First-principles data

Ce6NbO12 in R-3, no. 148 by DFT-r2SCAN => volume per atom 15.2 Å3/atom
Li2CaSiS4 in I-42m, no. 121 by DFT-HSE06 => volume per atom 19.3 Å3/atom
Chevrel-phase Mo3Se4 by r2SCAN+rVV10 => volume per atom 21.4 Å3/atom; vs experiment: volume = 21.06 Å³/atom (diffraction)
La4Rh7Ga6 in Im-3m, no. 229 by DFT-r2SCAN => volume per atom 18.9 Å3/atom
BaThAl in R-3m, no. 166 by r2SCAN+rVV10 => volume per atom 38.2 Å3/atom
Ti2ON2 in P1, no. 1 by r2SCAN+rVV10 => volume per atom 10.4 Å3/atom
Rb5Nb12O32 in P2/m by DFT-r2SCAN => volume per atom 15.7 Å3/atom
AgTaO3 in R-3c by DFT-r2SCAN => volume per atom 12.1 Å3/atom; vs experiment: AgTaO3 (R3c): volume = 12.10 Å³/atom (diffraction)
Zr8W16O63Se in R3 by DFT-r2SCAN => volume per atom 17.8 Å3/atom
Tl2Mo3O12 in R-3 by r2SCAN+U => volume per atom 19.8 Å3/atom
Ti2MoBe in P4/mmm by DFT-r2SCAN => volume per atom 14.4 Å3/atom
RhPd2As6 in Pbca, no. 61 by DFT-r2SCAN => volume per atom 18.0 Å3/atom
datolite-type GdGeBO5 by DFT-r2SCAN => volume per atom 11.5 Å3/atom
CsSc2ZrTe2 in P4/mmm, no. 123 by DFT-r2SCAN => volume per atom 29.4 Å3/atom
BaSr4Zn2HfN6 in P4/nmm, no. 129 by DFT-PBEsol => volume per atom 18.6 Å3/atom
BaVO2(PO4) in P2_1/c, no. 14 by DFT-r2SCAN => volume per atom 13.8 Å3/atom; vs experiment: volume = 13.70 Å³/atom (diffraction)